[PBEsol] Cd4SnSiO8 (P2/m), at 1.5 GPa: conduction-band effective mass = 0.16 m0
[HSE06] Sc2V2AsP3O16 (Cm), spins alternating (001) planes: calculated lowest direct band-gap energy E_dir = 3.413 eV, largest single-site spin moment (m_max) = 1.873 μB
[HSE03] BaLi4Sb2 (R-3m): calculated lowest direct band-gap energy E_dir = 1.524 eV, median of the energy distribution of optical transitions = 3.721 eV
[MACE-MPA-0 (machine-learned potential)] Ni3In2Bi (P6/mmm), +2.25% biaxial strain in the (0001) plane: cell volume per atom = 18.6 Å³/atom
[TM] UCoGa (P-62m): net magnetization = 0.45 μ_B/atom [lab value: saturation moment per atom = 0.1867 μB (1.8 K, spontaneous magnetisation along c)]
[MACE-MPA-0 (machine-learned potential)] LaCuO3 (R-3c), -1% biaxial strain in the (0001) plane: E(ε) − E(0) = 1.918 meV per atom, average of the two in-plane principal stresses (tension taken as positive) = -2.603 GPa
[HSE06] MnN2Se2 (P-3m1), +3% biaxial strain in the (0001) plane: largest single-site spin moment (m_max) = 3.765 μB
[HSE06+D3] C6Cl2N4S2 (P21/c), at 2 GPa: conduction-band effective mass = 1.55 m0